DFT results

formula & symmetry & system & lab value & theory & remark & result \\
\hline
IrRh2Sn & I4/mmm & (100) surface, 7.9 Å film & - & DFT (PBEsol) & - & surface energy per unit area 2.0 J m-2 \\
rock-salt ThN & Fm-3m & (001) surface, 12.8 Å film & ThN (Fm-3m): work function 3.1 eV & DFT (PBEsol) & - & workfunction 1.8 eV \\
Zr$_{2}$VN$_{3}$ & #164 & C dopant on a N site (next to 3 V and 3 Zr), substituted fraction x = 1/12 & - & DFT-LDA & doubtful: it includes the strain energy of another functional's geometry & substitution energy E$_{sub}$ 2.0 eV \\
Sc$_{2}$PCl$_{3}$ & #123 & Hf dopant on a Sc site, substituted fraction x = 1/8 & - & DFT (PBE) & doubtful: it includes the strain energy of another functional's geometry & substitution energy E$_{sub}$ 1.0 eV \\
(1 0 0)-oriented Al$_{3}$PAs$_{2}$ surface & #119 & film 5.9 angstroms in thickness & - & PBE+D3 & doubtful: it includes the strain energy of another functional's geometry & surface energy per unit area 1.0 J m-2 \\
InGa5Te6 & Cm & - & - & optB88-vdW & - & hole effective mass (harmonic mean over directions) 0.371 m_e \\
(0 1 0)-oriented GaAlN$_{2}$ surface & #26 & film 5.4 angstroms in thickness & - & PET-MAD-S 1.6 (machine-learned potential) & - & surface energy per unit area 1.7 J m-2 \\
Cu2Sb-type manganese aluminum germanide & - & - & ordered moment 1.4 μB (powder, for Mn, neutron diffraction) & DFT (PBEsol) & - & density of electronic states g(E) within roughly 0.2 eV on either side of the Fermi level 0.538 states/eV per atom; spin polarization around the Fermi energy -52.10 %; largest atomic spin magnetic moment 1.726 μB \\
GaAl$_{5}$As$_{2}$P$_{4}$ & #8 & - & - & revPBE & - & density of electronic states g(E) within roughly 0.4 eV on either side of the Fermi level 0.216 states/eV per atom \\
Mn4SbAs3 & P-6m2 & - & - & DFT (PBE) & - & net magnetization 1.5 μ_B/atom \\
Ti2CrN3 & C2/m & - & - & DFT (PBEsol) & - & density of electronic states g(E) within roughly 0.4 eV on either side of the Fermi level 0.406 states/eV per atom; spin polarization around the Fermi energy -9.98 %; largest atomic spin magnetic moment 2.035 μB \\
(0 1 0)-oriented W$_{2}$Mo surface & #65 & film 4.8 angstroms in thickness & - & EAM (force field) & - & surface energy per unit area 2.7 J m-2 \\